Calculated properties

Cd2SeTe in P3m1
functional: DFT-LDA
enthalpy of formation: -0.43 eV atom⁻¹

Mg3Hg3Se5S in Cm, +1% biaxial strain in the (001) plane
functional: HSE06@PBE
calculated band-gap energy: 1.08 eV

La2YNbO7 in Ama2
functional: DFT-LDA
cell length a: 7.619 Å
length of lattice vector b: 7.358 Å
unit-cell parameter c: 10.70 Å
density ρ: 6.332 g/cm³
avg. NN distance rNN: 2.096 Å

hafnium diselenide in P63/mmc
functional: revTPSS
remark: doubtful: it includes the strain energy of another functional's geometry
E − E_1T: 174.6 meV/atom

ordered InAs0.5Sb0.5 in P3m1, +3% uniaxial strain along [0001]
functional: DFT (PBE)
volume per atom: 33.3 A^3/atom

ordered Nb0.5Ta0.5C in R-3m
functional: DFT (PBE)
density of states N(E) averaged over approximately EF ± 0.2 eV: 0.336 states/eV per atom
average vF: 7.475 10⁵ m/s

Al2NP in P3m1, -1.2% uniaxial strain along [1-100]
functional: DFT (PBE)
calculated band-gap energy: 0.00 eV

orthorhombic strontium stannate in Pnma
functional: WC
remark: doubtful: it includes the strain energy of another functional's geometry
enthalpy of formation: -2.27 eV atom⁻¹

Hf2ZrC3 in P-3m1
functional: DFT (PBE)
cell length a: 3.304 Å
unit-cell parameter c: 8.092 Å
density ρ: 10.51 g/cm³
avg. NN distance rNN: 2.334 Å

Si5C3Ge2 in Cm, +3.6% uniaxial strain along [001]
functional: PBE+D3
density of states N(E) averaged over approximately EF ± 0.2 eV: 0.228 states/eV per atom

GeSi2 in Cm, +0.75% uniaxial strain along [001]
functional: DFT (PBE)
mh* (harmonic average over directions): 0.176 mₑ
energy difference ΔE with respect to the unstrained lattice: 0.447 meV/atom
uniaxial stress (tension positive): 0.911 GPa

strontium carbide-II
functional: GW (G0W0 from PBE)
calculated band-gap energy: 4.24 eV

4H-silicon carbide, at 7.5 GPa
functional: DFT (PBEsol)
remark: doubtful: the pseudopotential, basis or grid may have caused an error; without LO-TO splitting
highest optical phonon frequency at Γ: 928 cm⁻¹
observed: SiC (3-layer polytype, F-43m) at ambient pressure: highest zone-centre phonon 795 cm⁻¹ (Raman)

Cs3AuS in P63/mmc
functional: r2SCAN meta-GGA
cell length a: 8.321 Å
unit-cell parameter c: 8.553 Å
density ρ: 4.065 g/cm³
avg. NN distance rNN: 3.437 Å

ordered CdS0.5Te0.25Se0.25 in Pmm2, Pm order with 62% unlike pairs
functional: Stillinger-Weber (force field)
E − E(Pm order, 46% unlike pairs): 2.174 meV/atom

MnS in I-4m2, +1% biaxial strain in the (001) plane
functional: DFT (PBE)
volume per atom: 20.8 A^3/atom
observed: unstrained MnS (F-43m): volume 21.95 Å³/atom (diffraction)

ZnSnO2 in Pmm2
functional: PBE+D3(BJ)
calculated min. direct gap: 1.286 eV

Ag4CuAuIn2 in Pmm2
functional: SevenNet-0 (machine-learned potential)
wavenumber of the lowest-lying optical phonon at the Brillouin zone centre (negative if imaginary): 45.95 cm⁻¹

Ba4Zr3SnO12 in P4/mmm, -1% biaxial strain in the (001) plane
functional: PBE0@PBE
calculated band-gap energy: 5.29 eV

CaGe in Cmcm
functional: r2SCAN meta-GGA
volume per atom: 24.6 A^3/atom

GaBPSb in P3m1, -0.8% biaxial strain in the (10-10) plane
functional: DFT-LDA
energy difference ΔE with respect to the unstrained lattice: 1.833 meV/atom
average of the two in-plane principal stresses (tension taken as positive): -1.956 GPa

CuGaPCl in R3m, +4.5% uniaxial strain along [0001]
functional: DFT (PBEsol)
volume per atom: 20.7 A^3/atom

tetragonal lead titanate in P4mm
functional: DFT (PBEsol)
wavenumber of the lowest-lying optical phonon at the Brillouin zone centre (negative if imaginary): 89.38 cm⁻¹
one-third of the trace of the high-frequency dielectric tensor: 7.188
long-wavelength index of refraction (isotropic average): 2.681
extraordinary minus ordinary refractive index: -0.109
observed: electronic permittivity 7 (300 K), refractive index 2.668 (ceramic, at 633 nm, 300 K, ellipsometry)

GaS in R-3m, -3% uniaxial strain along [1-100]
functional: r2SCAN meta-GGA
calculated band-gap energy: 1.78 eV
observed: GaS (3-layer polytype, R-3m): band gap 2.55 eV (film, room-temperature photoluminescence)

Zn2GaAl3O8 in Cm, -1.5% biaxial strain in the (010) plane
functional: PBE+D4
electron band mass: 0.33 mₑ

ε-niobium nitride, started as P63/mmc (form 1)
functional: SevenNet-l3i5 (machine-learned potential)
volume per atom: 11.1 A^3/atom
observed: NbN (Fm-3m): volume 10.47 Å³/atom (diffraction)

B20 cobalt monosilicide in P213, +3.6% biaxial strain in the (001) plane
functional: LDA (VWN)
calculated band-gap energy: 0.00 eV

AgCuBr2 in R3m, +2.25% uniaxial strain along [0001], other dimensions held
functional: GFN1-xTB (tight binding)
electron band mass: 0.54 mₑ

FeCoB2 in I-4m2
functional: MACE-MPA-0 (machine-learned potential)
Hill shear modulus: 144.2 GPa
modulus of elasticity (Hill average): 360.8 GPa
elastic stiffness constant C11: 337.3 GPa
elastic stiffness constant C12: 205.3 GPa
elastic stiffness constant C13: 163.7 GPa
elastic stiffness constant C33: 439.4 GPa

HfCrN2 in P3m1, on the lattice of HfWN2
functional: DFT (PBEsol)
avg. NN distance rNN: 2.002 Å
⟨dNN⟩ (Cr site, 4-fold coordination): 1.995 Å

NbMoS4 in P-3m1
functional: PBE+D3(BJ)
remark: doubtful: the average over energy may be far from the value at the Fermi level itself, and can even change the other way
density of states N(E) averaged over approximately EF ± 0.4 eV: 0.351 states/eV per atom

ordered Ta0.25Nb0.75N in R-3m
functional: DFT (PBEsol)
cell length a: 3.090 Å
unit-cell parameter c: 30.48 Å
density ρ: 10.19 g/cm³
avg. NN distance rNN: 2.182 Å
min. Ta–1NN distance: 2.168 Å
longest Ta–X distance (X = first-shell neighbor): 2.168 Å